DFT results

crystal  symmetry  case  measured  method  theoretical band gap [eV]
kalsilite (KAlSiO4)  P63  -3% (11-20) biaxial strain  -  HSE06@PBE  6.34
CsNaCl2  Cmcm  -  -  HSE  5.98
carbon dioxide  Fd-3m  -  -  GW (G₀W₀@LDA)  6.73
La4B2N5  C2/m  ε = +1.6% along [100], all other strain components zero  -  GGA-PBEsol  0.00
InGaAl2O6  R3  +1% (0001) biaxial strain  -  PBE0@PBE  5.06
Sc2Y3AlN6  P2/m  -  -  GGA-PBE  0.24
ZrNbMn  Imma  [001] axis strained uniaxially by -0.8%  -  PW91  0.00
beta-silver aluminate  -  -  band gap 2.95 eV (orthorhombic β)  HSE06@PBE  2.36
β-InGaO3  -  +1.6% (001) biaxial strain  unstrained InGaO3 (β-Ga2O3 type, C2/m): band gap 3.3 eV (approximate)  GGA-PBEsol  1.38
γ-silicon nitride  Fd-3m  -  band gap 5.05 eV (γ, spinel)  HSE06@PBE  4.67
MgCu2  Fd-3m  -2.25% biaxial strain parallel to (111), zero out-of-plane strain  unstrained MgCu2 (Fd-3m): band gap 0 eV (a metal, no gap)  GGA-PBEsol  0.00
tetragonal scheelite NaO4I  -  -  -  GGA-PBE  1.87
InGaP2  P3m1  at 6 GPa  Ga0.5In0.5P (alloy, F-43m) at ambient pressure: band gap 1.9 eV (298 K, direct, random alloy (disordered Ga/In))  GW (G₀W₀@PBE)  1.58
Ti2Ga  P63/mmc  external pressure of 7.5 GPa  -  LDA  0.00
ordered Cd0.2Zn0.8Te  I-4m2  -  -  GGA-PBE  0.91
alpha-germanium selenide  -  -  band gap 1.0 eV (single crystal, optical absorption)  HSE06@PBE  1.11
TiWO5  Pmn21  +0.75% shear deformation between [010] and [100]  -  rSCAN  1.19
ordered Ge2.5Si0.5N4  R-3m  +3% (0001) biaxial strain  -  LDA  1.61
In3Se2S  -  sheet, +0.5% biaxial strain in its plane  -  optB86b-vdW  1.45
cobalt tetraphosphide  Immm  external pressure of 6 GPa  -  SCAN  0.00
rock salt sodium bromide  Fm-3m  +1.5% (001) biaxial strain  unstrained NaBr (NaCl structure, Fm-3m): band gap 7.5 eV (approximate value)  HSE  5.36
CsMgCl3  P63/mmc  -  band gap 8.5 eV  GGA-PBEsol  5.23
InAlAsSb  R3m  -1% uniaxial strain along [0001]  -  r²SCAN  0.42
Cu2InGaO4  P-3m1  +2.4% (0001) biaxial strain  -  PBE0  2.32